AgLiPd₆Pt₄ (#139)
functional: PBEsol
elastic constant C33: 227.0 GPa
elastic constant C44: 82.81 GPa
Poisson's ratio (Hill average): 0.351
longitudinal speed of sound in a polycrystal: 4.325 km/s
transverse speed of sound in a polycrystal: 2.075 km/s
elastic Debye temperature: 283.6 K

AlPO4 (I-4)
functional: PBEsol
elastic constant C33: 60.03 GPa
elastic constant C44: 15.50 GPa
longitudinal speed of sound in a polycrystal: 4.685 km/s
transverse speed of sound in a polycrystal: 3.148 km/s
elastic Debye temperature: 408.2 K
experiment: AlPO4 (α-quartz type, P3121): longitudinal speed of sound = 5.29 km/s (298 K, Hill average from single-crystal constants, ultrasonic pulse), transverse speed of sound = 3.55 km/s (298 K, Hill average from single-crystal constants, ultrasonic pulse), Debye temperature = 492.5 K (298 K, from elastic constants, ultrasonic pulse)

WNbGeC₃ (#156)
functional: PBEsol
elastic constant C33: 408.1 GPa
elastic constant C44: 43.12 GPa
Poisson's ratio (Hill average): 0.340
longitudinal speed of sound in a polycrystal: 6.124 km/s
transverse speed of sound in a polycrystal: 3.015 km/s
elastic Debye temperature: 430.5 K

IrHfGe₂ (#129)
functional: HSE06
elastic constant C33: 233.3 GPa
elastic constant C44: 88.53 GPa
Poisson's ratio (Hill average): 0.251
longitudinal speed of sound in a polycrystal: 4.595 km/s
transverse speed of sound in a polycrystal: 2.648 km/s
elastic Debye temperature: 340.7 K

MgHfB₄ (#191), SL with (m, n) = (1, 1)
functional: PBEsol
elastic constant C33: 338.0 GPa
elastic constant C44: 76.07 GPa
Drude plasma energy (mean over directions): 4.729 eV
Drude plasma energy (in the basal plane): 4.404 eV
Drude plasma energy (along c): 5.320 eV
resistivity times mean free path, ρλ (mean over directions): 18.84 10⁻¹⁶ Ω m²

Ta₅TiC₆ (#164)
functional: PBEsol
elastic constant C33: 564.2 GPa
elastic constant C44: 256.6 GPa
Poisson's ratio (Hill average): 0.227
longitudinal speed of sound in a polycrystal: 6.875 km/s
transverse speed of sound in a polycrystal: 4.084 km/s
elastic Debye temperature: 609.5 K

InAg₂NaCl₆ (#146)
functional: WC
elastic constant C33: 37.71 GPa
elastic constant C44: 7.76 GPa
Poisson's ratio (Hill average): 0.408
longitudinal speed of sound in a polycrystal: 3.402 km/s
transverse speed of sound in a polycrystal: 1.341 km/s
elastic Debye temperature: 157.8 K

Ta2MoGa (P4/mmm)
functional: PBEsol
elastic constant C33: 321.4 GPa
elastic constant C44: 106.7 GPa
Drude plasma energy (mean over directions): 4.620 eV
Drude plasma energy (in the basal plane): 4.854 eV
Drude plasma energy (along c): 4.111 eV
resistivity times mean free path, ρλ (mean over directions): 10.64 10⁻¹⁶ Ω m²

NbNi4 (I4/m)
functional: HSE06
elastic constant C33: 289.6 GPa
elastic constant C44: 111.7 GPa
Poisson's ratio (Hill average): 0.347
longitudinal speed of sound in a polycrystal: 5.892 km/s
transverse speed of sound in a polycrystal: 2.854 km/s
elastic Debye temperature: 420.8 K

AlB₅N₆ (#146)
functional: PBEsol
elastic constant C33: 718.6 GPa
elastic constant C44: 247.1 GPa
Poisson's ratio (Hill average): 0.184
Vickers hardness (empirical estimate): 40.56 GPa
longitudinal speed of sound in a polycrystal: 14.13 km/s
transverse speed of sound in a polycrystal: 8.797 km/s

Lu2ZrN3 (P-3m1)
functional: HSE06
elastic constant C33: 432.6 GPa
elastic constant C44: 169.1 GPa
Poisson's ratio (Hill average): 0.191
longitudinal speed of sound in a polycrystal: 6.462 km/s
transverse speed of sound in a polycrystal: 3.994 km/s
elastic Debye temperature: 560.9 K

Li₂CsSeCl (#107)
functional: PBEsol
elastic constant C33: 25.02 GPa
elastic constant C44: 8.69 GPa
Poisson's ratio (Hill average): 0.242
longitudinal speed of sound in a polycrystal: 3.121 km/s
transverse speed of sound in a polycrystal: 1.821 km/s
elastic Debye temperature: 206.1 K

ZnCdLi₂As₂ (#160)
functional: LDA
elastic constant C33: 121.3 GPa
elastic constant C44: 37.12 GPa
Poisson's ratio (Hill average): 0.238
longitudinal speed of sound in a polycrystal: 4.653 km/s
transverse speed of sound in a polycrystal: 2.729 km/s
elastic Debye temperature: 342.9 K

Mo₃TiTa₂ (#123)
functional: PBEsol
elastic constant C33: 322.7 GPa
elastic constant C44: 40.71 GPa
Drude plasma energy (mean over directions): 7.556 eV
Drude plasma energy (in the basal plane): 7.689 eV
Drude plasma energy (along c): 7.283 eV
resistivity times mean free path, ρλ (mean over directions): 5.566 10⁻¹⁶ Ω m²

Sc₂Sr₃O₅Te (#123)
functional: PBEsol
elastic constant C33: 110.3 GPa
elastic constant C44: 40.96 GPa
Poisson's ratio (Hill average): 0.272
longitudinal speed of sound in a polycrystal: 5.517 km/s
transverse speed of sound in a polycrystal: 3.090 km/s
elastic Debye temperature: 398.9 K

ZnYBC (#129)
functional: PBEsol
elastic constant C33: 276.8 GPa
elastic constant C44: 74.62 GPa
Poisson's ratio (Hill average): 0.240
longitudinal speed of sound in a polycrystal: 6.447 km/s
transverse speed of sound in a polycrystal: 3.770 km/s
elastic Debye temperature: 531.3 K

Ta₂Si (#140)
functional: PBEsol
elastic constant C33: 353.9 GPa
elastic constant C44: 135.5 GPa
Poisson's ratio (Hill average): 0.283
longitudinal speed of sound in a polycrystal: 5.301 km/s
transverse speed of sound in a polycrystal: 2.916 km/s
elastic Debye temperature: 385.4 K

ZrScP₂ (#141)
functional: PBEsol
elastic constant C33: 300.8 GPa
elastic constant C44: 52.52 GPa
Poisson's ratio (Hill average): 0.243
longitudinal speed of sound in a polycrystal: 7.098 km/s
transverse speed of sound in a polycrystal: 4.134 km/s
elastic Debye temperature: 521.7 K

NiV₃Ta₂ (#166)
functional: PBEsol
elastic constant C33: 391.6 GPa
elastic constant C44: 89.46 GPa
Drude plasma energy (mean over directions): 3.696 eV
Drude plasma energy (in the basal plane): 3.743 eV
Drude plasma energy (along c): 3.601 eV
resistivity times mean free path, ρλ (mean over directions): 10.18 10⁻¹⁶ Ω m²

LaRhAl4Si2 (P4/mmm)
functional: PBEsol
elastic constant C33: 192.9 GPa
elastic constant C44: 70.20 GPa
Poisson's ratio (Hill average): 0.274
longitudinal speed of sound in a polycrystal: 6.232 km/s
transverse speed of sound in a polycrystal: 3.478 km/s
elastic Debye temperature: 441.2 K
experiment: Debye temperature = 391 K (calorimetric, T^3 term of the heat capacity below 7 K)

InIr₂Zr (#123)
functional: PBEsol
elastic constant C33: 338.6 GPa
elastic constant C44: 79.47 GPa
Drude plasma energy (mean over directions): 4.480 eV
Drude plasma energy (in the basal plane): 2.654 eV
Drude plasma energy (along c): 6.792 eV
resistivity times mean free path, ρλ (mean over directions): 14.95 10⁻¹⁶ Ω m²

Al₆PdCa (#123)
functional: PBEsol
elastic constant C33: 124.0 GPa
elastic constant C44: 42.72 GPa
Poisson's ratio (Hill average): 0.295
longitudinal speed of sound in a polycrystal: 6.230 km/s
transverse speed of sound in a polycrystal: 3.357 km/s
elastic Debye temperature: 417.5 K

Sn2Se3Te (P3m1)
functional: rev-vdW-DF2
elastic constant C33: 24.48 GPa
elastic constant C44: 8.12 GPa
Poisson's ratio (Hill average): 0.318

Sr2WMoO8 (I-4)
functional: PBEsol
elastic constant C33: 104.1 GPa
elastic constant C44: 32.62 GPa
highest zone-centre vibration of the computed cell: 915.5 cm⁻¹
Poisson's ratio (Hill average): 0.299
longitudinal speed of sound in a polycrystal: 4.542 km/s
transverse speed of sound in a polycrystal: 2.433 km/s